We ran HSE06 on Ba4 In2 S5 Te2 (space group P4/mbm) and found that its calculated widest band gap in the vicinity of the Fermi level is 2.903 eV and its calculated occupied-unoccupied gap is 2.903 eV. We ran PBEsol on Cd2ZnS3 (space group P3m1) and found that its calculated widest band gap in the vicinity of the Fermi level is 1.118 eV and its calculated occupied-unoccupied gap is 1.118 eV. We ran HSE06 on InAlSb2 (space group Cm) and found that its calculated widest band gap in the vicinity of the Fermi level is 1.289 eV and its calculated occupied-unoccupied gap is 1.289 eV. When La2O3 (space group C2/m) (under -4.5% of biaxial strain in the (11-20) plane) is calculated with PBEsol+D3, the calculated widest band gap in the vicinity of the Fermi level is 3.570 eV and the calculated occupied-unoccupied gap is 3.570 eV. Experimentally, unstrained La2O3 (P-3m1) has a band gap of 5.5 eV (optical edge). When RuS2 (space group Pnnm) is calculated with HSE06, the calculated widest band gap in the vicinity of the Fermi level is 1.747 eV and the calculated occupied-unoccupied gap is 1.747 eV. Measurements on RuS2 (Pa-3) find a band gap of 1.3 eV (indirect). When Si substituting for Ga (site 3 of 4) in Ga4Se3S (space group P3m1) (6.25% Si) is calculated with PBE+D3(BJ), the calculated widest band gap in the vicinity of the Fermi level is 0.788 eV and the calculated occupied-unoccupied gap is 0.000 eV. When Al2 As1 P1 (space group P-4m2) is calculated with HSE06@PBE, the calculated widest band gap in the vicinity of the Fermi level is 1.942 eV and the calculated occupied-unoccupied gap is 1.942 eV. When S1 Se3 W2 (space group P3m1) is calculated with rev-vdW-DF2, the calculated widest band gap in the vicinity of the Fermi level is 0.889 eV and the calculated occupied-unoccupied gap is 0.889 eV. We ran HSE06@PBE on Hf1 O4 Sn1 (space group Cmmm) and found that its calculated widest band gap in the vicinity of the Fermi level is 3.909 eV and its calculated occupied-unoccupied gap is 3.909 eV. When Cu substituting for Cd in Zn3CdSe4 (space group P-43m) (1 in 4) is calculated with PBE, the calculated widest band gap in the vicinity of the Fermi level is 0.812 eV and the calculated occupied-unoccupied gap is 0.000 eV. When Zn3CdSe4 (alloy, F-43m) is measured, the band gap is 2.46 eV (film, 15 K, photoluminescence). When a neutral Zr antisite on the Ge site (Zr_Ge) (site 2 of 2) in Ge2 Hf1 O8 Zr1 (space group I-4) (24-atom cell) is calculated with PBEsol, the calculated widest band gap in the vicinity of the Fermi level is 4.099 eV and the calculated occupied-unoccupied gap is 4.099 eV. We ran PBEsol0 on a neutral Sn antisite on the Si site (Sn_Si) in Ge1 Si2 Sn1 (space group P-4m2) (under +2.4% of biaxial strain in the (001) plane, 32-atom cell) and found that its calculated widest band gap in the vicinity of the Fermi level is 1.075 eV and its calculated occupied-unoccupied gap is 1.075 eV. We ran PBEsol on Mn substituting for Ga in wurtzite GaN (space group P63mc) (1 in 18) and found that its calculated widest band gap in the vicinity of the Fermi level is 0.724 eV and its calculated occupied-unoccupied gap is 0.000 eV. Experimentally, undoped GaN (wurtzite, P63mc) has a band gap of 3.42 eV. We ran WC on the neutral Mg self-interstitial (Mg_i) in Mg1 S2 Se1 Zn2 (space group P3m1) (24-atom cell) and found that its calculated widest band gap in the vicinity of the Fermi level is 0.669 eV and its calculated occupied-unoccupied gap is 0.181 eV. We ran revPBE on a neutral Bi antisite on the Te site (Bi_Te) in a sheet of Bi2 Se1 Te2 (35-atom cell) (remark: doubtful: the moment doesn't fit the electron count, so bands are partly filled on this k-mesh) and found that its calculated widest band gap in the vicinity of the Fermi level is 0.860 eV and its calculated occupied-unoccupied gap is 0.000 eV. When Pb on the Al site (Pb_Al) in Al1 As3 In2 (space group Cm) (1 in 5) is calculated with revPBE+D3(BJ), the calculated widest band gap in the vicinity of the Fermi level is 0.239 eV and the calculated occupied-unoccupied gap is 0.000 eV. We ran PBE+D3 on a neutral In vacancy in Cu2InAlSe4 (space group I-4) (32-atom cell) and found that its calculated widest band gap in the vicinity of the Fermi level is 0.582 eV and its calculated occupied-unoccupied gap is 0.000 eV. We ran PBE0@PBE on a neutral O vacancy in NaGaO2 (space group R-3m) (28-atom cell) and found that its calculated widest band gap in the vicinity of the Fermi level is 3.691 eV and its calculated occupied-unoccupied gap is 3.691 eV. When Hg on the Cd site (Hg_Cd) (site 2 of 2) in Cd1 Mg1 S3 Zn1 (space group P3m1) (1 in 6) is calculated with AM05+U, the calculated widest band gap in the vicinity of the Fermi level is 1.528 eV and the calculated occupied-unoccupied gap is 1.528 eV. We ran PBEsol on Ca on the Cs site (Ca_Cs) in Cs2SeBr6 (cesium hexabromoselenate) (space group Fm-3m) (1 in 8) (remark: doubtful) and found that its calculated widest band gap in the vicinity of the Fermi level is 1.295 eV. When a neutral Se vacancy (site 4 of 7) in Ga8Se7S (space group P3m1) (48-atom cell) is calculated with HSE06@PBE, the calculated widest band gap in the vicinity of the Fermi level is 0.872 eV and the calculated occupied-unoccupied gap is 0.872 eV. When Al3 Ga2 In3 N8 (space group P3m1) is calculated with optB86b-vdW, the calculated widest band gap in the vicinity of the Fermi level is 0.413 eV and the calculated occupied-unoccupied gap is 0.413 eV. When Te on the S site (Te_S) (next to 3 Cd and 1 Hg) in Cd1 Hg1 S2 (space group P6_3mc) (1 in 16) is calculated with HSE06, the calculated widest band gap in the vicinity of the Fermi level is 1.018 eV and the calculated occupied-unoccupied gap is 1.018 eV. When Ge2SiN4 (space group P21/m) is calculated with PBE0@PBE, the calculated widest band gap in the vicinity of the Fermi level is 5.223 eV and the calculated occupied-unoccupied gap is 5.223 eV. When InGaS2 (space group P63mc) (under +1.5% of biaxial strain in the (0001) plane) is calculated with PW91, the calculated widest band gap in the vicinity of the Fermi level is 0.657 eV and the calculated occupied-unoccupied gap is 0.657 eV. We ran HSE06 on Cd1 Mg1 S1 Se1 (space group Pmm2) and found that its calculated widest band gap in the vicinity of the Fermi level is 2.700 eV and its calculated occupied-unoccupied gap is 2.700 eV. When Cd1 F6 Pt1 (space group R-3) is calculated with B3LYP, the calculated widest band gap in the vicinity of the Fermi level is 4.625 eV and the calculated occupied-unoccupied gap is 4.625 eV. We ran PBEsol on Ge3 O8 Si1 (space group C2/m) and found that its calculated widest band gap in the vicinity of the Fermi level is 2.245 eV and its calculated occupied-unoccupied gap is 2.245 eV. When a neutral N monovacancy (V_N) (site 5 of 8) in Hf2 N8 Sn3 Zr1 (space group P1) (28-atom cell) is calculated with r2SCAN, the calculated widest band gap in the vicinity of the Fermi level is 0.627 eV and the calculated occupied-unoccupied gap is 0.109 eV. When the neutral O self-interstitial (O_i) in Ge1 O8 Si1 Sn2 (space group Cmm2) (48-atom cell) is calculated with revTPSS, the calculated widest band gap in the vicinity of the Fermi level is 1.788 eV and the calculated occupied-unoccupied gap is 1.788 eV. We ran r2SCAN on N on the S site (N_S) in rock-salt barium sulphide (space group Fm-3m) (6.25% N) and found that its calculated widest band gap in the vicinity of the Fermi level is 1.511 eV and its calculated occupied-unoccupied gap is 0.000 eV. Measurements on undoped BaS (NaCl type, Fm-3m) find a band gap of 3.81 eV (single crystal, 2 K, indirect, X conduction band to Gamma valence band). We ran PBEsol on a neutral S monovacancy (V_S) in S1 Se1 Zn2 (space group R3m) (28-atom cell) and found that its calculated widest band gap in the vicinity of the Fermi level is 1.894 eV and its calculated occupied-unoccupied gap is 1.894 eV.